First-principles data

Crystal, Space group, Theory, Remark, Result, observed
Pb2Ge3Si3, Amm2, r2SCAN, -, density 5.789 g/cm³; mean distance to the nearest neighbour 2.508 Å; lattice constant a 4.162 Å; lattice constant b 8.284 Å; lattice constant c 11.92 Å; mean distance from Pb to its 4 nearest neighbours 2.646 Å, -
Sr2Pd3O5, Cmmm, r2SCAN, -, density 6.694 g/cm³; mean distance to the nearest neighbour 2.146 Å; lattice constant a 4.052 Å; lattice constant b 20.41 Å; lattice constant c 3.446 Å; mean distance from the Pd site to its 4 nearest neighbours 2.025 Å, -
TiIrRhSn, I-4m2, r2SCAN, -, density 12.27 g/cm³; mean distance to the nearest neighbour 2.764 Å; mean distance from Rh to its 12 nearest neighbours 2.812 Å; mean distance from Ir to its 12 nearest neighbours 2.812 Å, -
ilmenite-type calcium metaplumbate, -, r2SCAN, -, density 6.783 g/cm³; mean distance to the nearest neighbour 2.183 Å; lattice constant a 5.711 Å; lattice constant c 15.36 Å; mean distance from the Ca site to its 6 nearest neighbours 2.373 Å, -
TiV3, P4/mmm, PBEsol, -, density 6.061 g/cm³; mean distance to the nearest neighbour 2.614 Å; lattice constant a 4.274 Å; lattice constant c 3.010 Å; mean distance from the V site to its 8 nearest neighbours 2.614 Å, -
Rh3Ru, Pmmm, r2SCAN, -, density 12.46 g/cm³; mean distance to the nearest neighbour 2.658 Å; lattice constant a 2.679 Å; lattice constant b 3.800 Å; lattice constant c 5.364 Å; mean distance from the Rh site to its 12 nearest neighbours 2.685 Å, -
MgV2O6 (magnesium metavanadate), C2/m, r2SCAN, "doubtful: the cells may differ in a second way, such as a distortion that only some of them made, so their differences needn't come from the stated change", density 3.164 g/cm³, -
AlBr2Cl4Lu, P1, HSE06+D3, -, density 3.704 g/cm³; mean distance to the nearest neighbour 2.409 Å; lattice constant a 6.459 Å; lattice constant b 6.593 Å; lattice constant c 6.472 Å; mean distance from Cl to its 2 nearest neighbours 2.466 Å, -
Ba2HfMnO6, Fm-3m, r2SCAN, not the ground state, density 7.689 g/cm³; mean distance to the nearest neighbour 2.134 Å; lattice constant a 8.051 Å; mean distance from the Hf site to its 6 nearest neighbours 2.089 Å, -
AlMgZr2, P4/mmm, r2SCAN, -, density 4.746 g/cm³; mean distance to the nearest neighbour 3.053 Å; lattice constant a 4.390 Å; lattice constant c 4.244 Å; mean distance from the Mg site to its 12 nearest neighbours 3.070 Å, -
HfIr4NbZn2, P4/mmm, r2SCAN, -, density 16.02 g/cm³; mean distance to the nearest neighbour 2.702 Å; lattice constant a 4.166 Å; lattice constant c 6.994 Å; mean distance from the Nb site to its 8 nearest neighbours 2.685 Å, -
BiBr6CsPb, P312, r2SCAN, -, density 4.222 g/cm³; mean distance to the nearest neighbour 2.985 Å; lattice constant a 7.668 Å; lattice constant c 7.943 Å; mean distance from the Br site to its 2 nearest neighbours 2.961 Å, -
Cu2ZrSe3, C2/m, r2SCAN, -, density 5.937 g/cm³; mean distance to the nearest neighbour 2.442 Å; lattice constant a 19.28 Å; lattice constant b 3.879 Å; lattice constant c 6.865 Å; β of the conventional cell 97.21 °, -
As2BIn2N, Cm, r2SCAN, -, density 6.008 g/cm³; mean distance to the nearest neighbour 1.971 Å; lattice constant a 12.15 Å; lattice constant b 3.716 Å; lattice constant c 5.427 Å; β of the conventional cell 114.2 °, -
Hg5S2Te4Zn, P3m1, r2SCAN, -, density 7.326 g/cm³; mean distance to the nearest neighbour 2.645 Å; lattice constant a 4.442 Å; lattice constant c 21.79 Å; mean distance from the Hg site to its 4 nearest neighbours 2.751 Å, -
Al2In3ScSe6, Cm, PBEsol, -, density 5.456 g/cm³; mean distance to the nearest neighbour 2.722 Å; lattice constant a 6.526 Å; lattice constant b 11.29 Å; lattice constant c 7.877 Å; β of the conventional cell 105.9 °, -
CsCdGaCl6, P312, r2SCAN, -, density 3.023 g/cm³; mean distance to the nearest neighbour 2.534 Å; lattice constant a 6.542 Å; lattice constant c 7.820 Å; mean distance from the Cd site to its 6 nearest neighbours 2.630 Å, -
In2Sc3P5, C2/m, r2SCAN, -, density 4.360 g/cm³; mean distance to the nearest neighbour 2.679 Å; lattice constant a 12.60 Å; lattice constant b 3.806 Å; lattice constant c 9.366 Å; β of the conventional cell 118.3 °, -
SrCu3S3O, Pm, r2SCAN, -, density 4.164 g/cm³; mean distance to the nearest neighbour 2.177 Å; lattice constant a 6.198 Å; lattice constant b 4.041 Å; lattice constant c 6.936 Å; β of the conventional cell 116.3 °, -
CaOS3Sb2, Cm, PBEsol, -, density 3.906 g/cm³; mean distance to the nearest neighbour 2.356 Å; lattice constant a 11.88 Å; lattice constant b 3.830 Å; lattice constant c 8.543 Å; β of the conventional cell 120.0 °, -
BrCl3PdRb2, Amm2, HSE06, -, density 3.139 g/cm³; mean distance to the nearest neighbour 2.648 Å; lattice constant a 4.449 Å; lattice constant b 10.74 Å; lattice constant c 10.26 Å; mean distance from Cl to its nearest neighbour 2.318 Å, -
K2InCoO4, Cm, HSE06, -, density 3.440 g/cm³; mean distance to the nearest neighbour 2.081 Å; lattice constant a 8.500 Å; lattice constant b 11.65 Å; lattice constant c 6.518 Å; β of the conventional cell 109.0 °, -
AgInNi2, P6_3/mmc, r2SCAN, -, density 9.358 g/cm³; mean distance to the nearest neighbour 2.490 Å; lattice constant a 4.285 Å; lattice constant c 7.588 Å; mean distance from the Ag site to its 6 nearest neighbours 2.571 Å, -
Br4CsF4Fr3, Amm2, HSE06, -, density 5.002 g/cm³; mean distance to the nearest neighbour 2.615 Å; lattice constant a 6.275 Å; lattice constant b 6.275 Å; lattice constant c 20.20 Å; mean distance from the F site to its first shell of neighbours 2.502 Å, -
ordered CdSn0.5Si0.5P2, I-42m, r2SCAN, -, density 4.424 g/cm³; mean distance to the nearest neighbour 2.375 Å; lattice constant a 5.593 Å; lattice constant c 11.89 Å; mean distance from the P site to its 4 nearest neighbours 2.479 Å, -
CuLiMgZn, F-43m, r2SCAN, -, density 4.449 g/cm³; mean distance to the nearest neighbour 2.688 Å; lattice constant a 6.207 Å; mean distance from the Li site to its 8 nearest neighbours 2.688 Å, -
Be3Hg2MgS6, Cm, r2SCAN, -, density 4.702 g/cm³; mean distance to the nearest neighbour 2.204 Å; lattice constant a 19.74 Å; lattice constant b 3.690 Å; lattice constant c 6.253 Å; β of the conventional cell 90.19 °, -
GaAlTe3, Cc, HSE06, -, density 4.904 g/cm³; mean distance to the nearest neighbour 2.594 Å; lattice constant a 12.81 Å; lattice constant b 7.345 Å; lattice constant c 8.014 Å; β of the conventional cell 120.6 °, -
Cl3La2Y, C2/m, rVV10, -, density 4.272 g/cm³; mean distance to the nearest neighbour 2.786 Å; lattice constant a 6.805 Å; lattice constant b 11.69 Å; lattice constant c 9.430 Å; β of the conventional cell 101.3 °, -
LaCN2Br, P21/m, r2SCAN, -, density 5.045 g/cm³; mean distance to the nearest neighbour 1.886 Å; lattice constant a 5.396 Å; lattice constant b 4.088 Å; lattice constant c 7.839 Å; β of the conventional cell 99.79 °, -
SrAl2Si2O8, P-3, HSE06, -, density 3.028 g/cm³; mean distance to the nearest neighbour 1.705 Å; lattice constant a 5.195 Å; lattice constant c 7.642 Å; mean distance from the Sr site to its 6 nearest neighbours 2.609 Å, c = 7.56 Å (powder XRD); SrAl2Si2O8 (phase not stated): density = 3.12 g/cm³
BaS2Se4Sr5, C2/m, r2SCAN, -, density 4.308 g/cm³; mean distance to the nearest neighbour 3.094 Å; lattice constant a 7.668 Å; lattice constant b 13.29 Å; lattice constant c 7.665 Å; β of the conventional cell 109.4 °, -